DFT results

TiZnGa2 in P4/mmm, No. 123 was studied in PBE, where its lattice constant a equals 3.971 Å, its lattice constant c equals 3.887 Å, its density equals 6.844 g/cm³, its mean distance to the nearest neighbour equals 2.779 Å, its shortest distance from Ti to its first shell of neighbours equals 2.779 Å and its longest distance from Ti to its first shell of neighbours equals 2.808 Å. Within PBE, ZrWNi in Imma, No. 74 (spin polarization neglected) is found to have a lattice constant a of 5.099 Å, a lattice constant b of 5.159 Å, a lattice constant c of 7.521 Å, a density of 11.21 g/cm³ and a mean distance to the nearest neighbour of 2.710 Å. Within PBE, Sr2HfRuO6 in P4/mmm, No. 123 (at 10 GPa) is found to have a lattice constant a of 3.972 Å, a lattice constant c of 7.987 Å, a density of 7.260 g/cm³ and a mean distance to the nearest neighbour of 2.137 Å. SnGe2SiO8 in Cmm2, No. 35 (-2% biaxial strain parallel to (001)) was studied in PBE, where its lattice constant a equals 6.184 Å, its lattice constant b equals 6.306 Å, its lattice constant c equals 5.979 Å, its density equals 5.984 g/cm³, its mean distance to the nearest neighbour equals 1.850 Å and its shortest distance from O to its first shell of neighbours equals 1.787 Å. In the lab, WN (phase not stated) shows a density of 15940 kg/m³, or 15.94 g/cm³. tungsten mononitride in P6_3/mmc, No. 194 was studied in PBEsol, where its lattice constant a equals 2.835 Å, its lattice constant c equals 11.51 Å, its density equals 16.40 g/cm³, its mean distance to the nearest neighbour equals 2.162 Å, its shortest distance from W to its first shell of neighbours equals 2.144 Å and its longest distance from W to its first shell of neighbours equals 2.216 Å. SmNd2CoSi2 in Pnma, No. 62 was studied in PBE, where its lattice constant a equals 11.78 Å, its lattice constant b equals 4.170 Å and its lattice constant c equals 11.49 Å. Within PBE, In3GaSbAs3 in Pm, No. 6 (-1.5% biaxial strain parallel to (001)) is found to have a lattice constant a of 7.076 Å, a lattice constant b of 4.297 Å, a lattice constant c of 7.672 Å, a density of 5.415 g/cm³, a mean distance to the nearest neighbour of 2.609 Å and a shortest distance from As to its first shell of neighbours of 2.510 Å. Within rev-vdW-DF2, HfReS2Se2 in P-6m2, No. 187 (+1.2% biaxial strain parallel to (0001)) is found to have a lattice constant a of 3.484 Å, a lattice constant c of 12.32 Å, a density of 7.528 g/cm³, a mean distance to the nearest neighbour of 2.551 Å, a shortest distance from Se to its first shell of neighbours of 2.650 Å and a longest distance from Se to its first shell of neighbours of 2.650 Å. Within PBE, Ba3TaTi2O9 in P4/mmm, No. 123 is found to have a lattice constant a of 4.067 Å, a lattice constant c of 12.30 Å, a density of 6.798 g/cm³, a mean distance to the nearest neighbour of 2.172 Å, a shortest distance from Ba to its first shell of neighbours of 2.793 Å and a longest distance from Ba to its first shell of neighbours of 2.993 Å. Within PBEsol, In6P5Sb in Cm (+1% uniaxial strain along [100]) is found to have a lattice constant a of 18.62 Å, a lattice constant b of 4.210 Å, a lattice constant c of 8.453 Å, a density of 4.973 g/cm³, a mean distance to the nearest neighbour of 2.568 Å and a shortest distance from P to its first shell of neighbours of 2.539 Å. As measured, MnTe (B8, P63/mmc) at ambient pressure has a = 4.144, c = 6.703 Å. As measured, MnTe (α, NiAs type, P63/mmc) at ambient pressure has a density of 6.14 g/cm³ (from older lattice constants, X-ray lattice constants). MnTe in P63/mmc (at 0.5 GPa) was studied in PBEsol, where its lattice constant a equals 3.973 Å, its lattice constant c equals 6.212 Å, its density equals 7.140 g/cm³, its mean distance to the nearest neighbour equals 2.770 Å, its shortest distance from Mn to its first shell of neighbours equals 2.770 Å and its longest distance from Mn to its first shell of neighbours equals 3.106 Å. Ga2PAs in Cmm2, No. 35 was studied in PBEsol, where its lattice constant a equals 7.845 Å, its lattice constant b equals 15.69 Å, its lattice constant c equals 5.544 Å, its density equals 4.778 g/cm³, its mean distance to the nearest neighbour equals 2.383 Å and its shortest distance from As to its first shell of neighbours equals 2.426 Å. Within PBEsol, Mg3ZnO4 in Cmmm, No. 65 (+1.2% biaxial strain parallel to (001)) is found to have a lattice constant a of 6.042 Å, a lattice constant b of 8.552 Å, a lattice constant c of 2.974 Å, a density of 4.372 g/cm³, a mean distance to the nearest neighbour of 2.112 Å and a shortest distance from Mg to its first shell of neighbours of 2.100 Å. RuCuAl4 in P2_1/m, No. 11 (+3% [001] uniaxial strain) was studied in PBEsol, where its lattice constant a equals 4.090 Å, its lattice constant b equals 5.569 Å, its lattice constant c equals 8.526 Å, its density equals 4.672 g/cm³, its mean distance to the nearest neighbour equals 2.484 Å and its shortest distance from Al to its first shell of neighbours equals 2.478 Å. IrPdSi4 in R-3m, No. 166 (at 2 GPa) was studied in PBEsol, where its lattice constant a equals 4.018 Å, its lattice constant c equals 19.67 Å, its density equals 7.442 g/cm³, its mean distance to the nearest neighbour equals 2.444 Å and its mean distance from the Pd site to its 8 nearest neighbours equals 2.476 Å. SbGaSe2Te in Cm, No. 8 (+1% biaxial strain parallel to (100)) was studied in PBE+D3(BJ), where its lattice constant a equals 18.50 Å, its lattice constant b equals 3.982 Å, its lattice constant c equals 6.974 Å, its density equals 6.210 g/cm³, its mean distance to the nearest neighbour equals 2.721 Å and its shortest distance from Sb to its first shell of neighbours equals 2.757 Å. Mn2Cu3NiO6 in C2/m was studied in PBE+U, where its lattice constant a equals 5.379 Å, its lattice constant b equals 9.035 Å, its lattice constant c equals 5.952 Å and its β of the conventional cell equals 106.0 °. In experiments on NbRu2Al (Fm-3m), a = 6.15 Å (295 K, powder X-ray diffraction). Within PBEsol, NbRu2Al in Fm-3m is found to have a lattice constant a of 6.123 Å, a density of 9.320 g/cm³, a mean distance to the nearest neighbour of 2.651 Å, a shortest distance from Ru to its first shell of neighbours of 2.651 Å and a longest distance from Ru to its first shell of neighbours of 2.651 Å. TmTbNiSb2 in P6_3mc, No. 186 was studied in PBE, where its lattice constant a equals 4.408 Å and its lattice constant c equals 14.21 Å. A 2D sheet of MoSSe was studied in PBEsol, where its lattice constant a equals 3.203 Å, its mean distance to the nearest neighbour equals 2.435 Å and its height between the outermost atoms equals 3.225 Å. Cd2Mn2SeTe3 in Cm, No. 8 (+4.5% biaxial strain parallel to (001)) was studied in PBEsol, where its lattice constant a equals 15.21 Å, its lattice constant b equals 4.641 Å, its lattice constant c equals 7.317 Å, its density equals 5.280 g/cm³, its mean distance to the nearest neighbour equals 2.658 Å and its shortest distance from Cd to its first shell of neighbours equals 2.670 Å. PtNi3SiGe3 in Pm was studied in PBEsol, where its lattice constant a equals 5.372 Å, its lattice constant b equals 3.479 Å, its lattice constant c equals 5.820 Å, its density equals 9.421 g/cm³, its mean distance to the nearest neighbour equals 2.345 Å and its β of the conventional cell equals 90.31 °. Within PBE, CuGe3Te4 in Cmmm, No. 65 is found to have a lattice constant a of 8.260 Å, a lattice constant b of 11.74 Å, a lattice constant c of 4.150 Å, a density of 6.533 g/cm³, a mean distance to the nearest neighbour of 2.892 Å and a shortest distance from Cu to its first shell of neighbours of 2.848 Å. Within r2SCAN, Cu2AlGaO4 in Imm2, No. 44 (+1% biaxial strain parallel to (001)) is found to have a lattice constant a of 2.935 Å, a lattice constant b of 23.00 Å, a lattice constant c of 5.017 Å, a density of 5.643 g/cm³, a mean distance to the nearest neighbour of 1.895 Å and a shortest distance from Cu to its first shell of neighbours of 1.875 Å.